* langbeinite-type Cs₂Mg₂W₃O₁₂: hybrid DFT (HSE06) total magnetic moment per atom 0.00 μB/atom
* K₂(NO₂)(NO₃) (space group #2): G₀W₀@r2SCAN theoretical electronic energy gap E_g in the G0W0 approximation 7.26 eV
* Zr4Os2N (space group Fd-3m), face: (1 1 1): DFT (r2SCAN) (111) surface energy (lowest-energy termination) 1.70 J/m2
* LuGa₁₁Al₄P₁₆ (space group #121): r2SCANh theoretical band gap in the presence of spin-orbit coupling 2.31 eV, calculated density 3.86 g/cm^3, formation energy ΔE_cp relative to the most competing phases 68 meV per atom
* AcNbO₄ (space group #88), (114) facet: DFT (r2SCAN) specific surface energy 0.93 J/m2
* GaAlBi₂ (space group #122), (110) facet: DFT (r2SCAN) non-dissociative NH₃ adsorption energy with the r2SCAN functional -1.28 eV
* MgAg₆Al₃ (space group #11), (102̄) facet: DFT (r2SCAN) workfunction 4.34 eV
* Mg₈TiSn₇As₁₆ (space group #82): HSEsol theoretical band gap 1.61 eV
* Yb4Ni2C5 (space group Pmm2), (101) surface: DFT (r2SCAN) specific surface energy 1.26 J/m2
* Ga₂BiTe (space group #123), face: (0 0 1): DFT (PBEsol) weighted surface energy γ̄ (Wulff shape) 0.33 J/m2, flatness of the Wulff polyhedron 1, elongation of the equilibrium crystal habit 1.01, nanoparticle formation energy (size 5 nm) 0.019 eV atom⁻¹
* magnesium thiochromite (space group #227): r2SCAN+rVV10 formation energy -1.25 eV atom⁻¹
* GdNi₃ (space group #166): DFT (r2SCAN) max. atomic moment 7.14 μ_B, volume magnetization μ_0M 1.34 T, Fermi-level spin polarization magnitude 37 %; vs experiment: saturation moment per atom 1.637 μB
* LaZn₃As₃ (space group #62): HSE06 with spin-orbit coupling where it matters, averaged at 300 K, over all directions average hole effective mass (HSE06) 0.42 m_e
* La₂AlSb₄ (space group #115): r2SCAN+rVV10 shear modulus μ 34 GPa, Young's modulus E 85 GPa
* BiScTeO6 (space group P-31c): hybrid DFT (HSE06) theoretical direct band gap 3.50 eV
* WMo (space group #65): DFT (r2SCAN) formation energy 0.00 eV atom⁻¹